* Pb2SnTiO6 [Amm2]: GGA-PBE density 7.518 g/cm³, mean distance to the nearest neighbour 2.041 Å, lattice constant a 3.871 Å, lattice constant b 7.775 Å, lattice constant c 9.934 Å, mean distance from the Sn site to its 5 nearest neighbours 2.049 Å
* MoNb2CN2 [P3m1]: GGA-PBEsol elastic constant C33 433.1 GPa, elastic constant C44 129.4 GPa, Poisson's ratio (Hill average) 0.329, longitudinal speed of sound in a polycrystal 7.500 km/s, transverse speed of sound in a polycrystal 3.784 km/s, elastic Debye temperature 577.2 K
* cubic CsPbCl3 [Pm-3m]: GGA-PBEsol energy of formation -1.55 eV per atom
* GeSe [P63/mmc]: DFT-LDA volume 21.3 Å³ per atom [measured: GeSe (Pnma): volume = 22.91 Å³/atom (diffraction)]
* HfTiN2 [P-6m2]: r2SCAN+rVV10 net moment 0.17 μB per atom
* TiSi [Fm-3m]: GGA-PBE density of states within about 0.2 eV of the Fermi level 0.302 states/eV per atom, mean Fermi velocity 3.409 10⁵ m/s, shear modulus (Hill average) 22.39 GPa, Young's modulus (Hill average) 63.09 GPa, elastic constant C11 256.9 GPa, elastic constant C12 43.96 GPa [measured: TiSi (Pnma): Young's modulus = 214.84 GPa]
* IrOTe [P3m1]: MACE-MPA-0 (machine-learned potential) volume 18.3 Å³ per atom
* Bi3InSeTe5 [Cm]: GGA-PBEsol (remark: doubtful: the gap is so narrow that the bands may be inverted) mean electron mass 0.15 electron masses
* K5AgS3 [P-62m]: DFT-LDA mean electron mass 0.28 electron masses
* RuPd2Ni3Si3 [Amm2]: RPBE (remark: doubtful: it includes the strain energy of another functional's geometry) energy of formation -0.50 eV per atom
* InCuO [Cmme]: TPSS (remark: doubtful) density of states within about 0.2 eV of the Fermi level 0.100 states/eV per atom
* Ti2TaAl3 [P4/mmm]: GGA-PBE (remark: doubtful: it includes the strain energy of another functional's geometry) energy of formation -0.33 eV per atom